Formula  Space group  System  Functional  Theoretical direct band gap [eV]  measured
Cs4BiNbCl12  R-3m  -  r2SCAN  0.768  -
Hf2S8SnTi  -  ultrathin sheet, +3.2% biaxial strain in its plane  PBE  0.826  -
willemite-II N4Si3  -  -  PBE0  6.479  N4Si3 (c (cubic), Fd-3m): band gap 4.8 eV
fluorite CaF2  -  at 2.5 GPa  LDA  7.492  CaF2 (Fm-3m) at ambient pressure: smallest direct gap 12.1 eV (far-UV reflectance)
Cd5S3SeTe  Imm2  -  PBEsol  0.340  -
β-quartz O2Si  -  -3% biaxial strain in the (0001) plane  PBE  6.270  unstrained O2Si (P42/mnm): optical gap 8.75 eV (single crystal, 290 K, optical absorption threshold)
Mg2O3Zn  Immm, No. 71  -2% biaxial strain in the (010) plane  GLLB-SC  5.740  -
Al5AsGaP5  Cm, No. 8  -  PBE  1.837  -
Cd2HgS3  I-4m2  -2% biaxial strain in the (001) plane  r2SCAN  0.849  -
Mo3Se8W  Imm2, No. 44  +0.8% biaxial strain in the (010) plane  PBE+D3(BJ)  1.204  -
Pb3CdTe4  Imma  -0.8% biaxial strain in the (100) plane  B3LYP  1.613  -
alpha-CsI3Pb  Pm-3m, No. 221  at 4 GPa  B3LYP  1.765  -
AlGaN2O8  C2, No. 5  -  HSE06@PBE  6.274  -
GaInSSe  R3m, No. 160  -  GW (G0W0@PBE)  1.577  -
Bi2Se3  Pnma, No. 62  -2.4% biaxial strain in the (010) plane  HSE06@PBE  1.203  unstrained Bi2Se3 (tetradymite, R-3m): band gap 0.27 eV (298 K)
Br6Ge2Hg  P-3m1, No. 164  -  LDA  1.678  -
HfLaNaO6Zr  I-4, No. 82  -  HSE06@PBE  5.883  -
MoO12W3  Cm, No. 8  at 5 GPa  HSE06@PBE  2.750  -
Pb4SSe3  Pmm2  started as Pmm2  rev-vdW-DF2  0.324  -
Se3Zr  P21/m, No. 11  +2% uniaxial strain along [010]  r2SCAN+rVV10  1.045  -
Mg2N4SiSn  I-4, No. 82  +0.75% uniaxial strain along [100]  LDA  2.560  -
Cu2InO4Sc  P2/m, No. 10  -  PBE0  3.593  -
O5Ta2  Cmmm, No. 65  +1.5% uniaxial strain along [001]  PBE  2.678  unstrained O5Ta2 (Amm2): band gap 4.0 eV (powder, diffuse reflectance)
CuH2KO2  C2, No. 5  -  HSE06  4.517  -
Al2O6PbTi  P4/mmm, No. 123  at 2.5 GPa  PBE  0.945  -
CaSeS  Cc  -  LDA  0.690  -
Cs4LiAgV2O8  Cm  -1.5% uniaxial strain along [100]  PBEsol  3.142  -
Hf2N4Si  Cc, No. 9  -  HSE06@PBE  3.686  -
Li7TaO6  R3  +1.5% biaxial strain in the (0001) plane, other dimensions held  r2SCAN  5.047  -
GaSe  -  ultrathin sheet, +0.75% biaxial strain in its plane  r2SCAN  2.369  -
Cu2Ga2SSe3  C2, No. 5  -  PBE  0.147  CuGaS0.5Se1.5 (alloy, I-42d): optical gap 1.67 eV (absorption)
Ge2SnSiO8  Pmmm  -  HSE06  3.462  -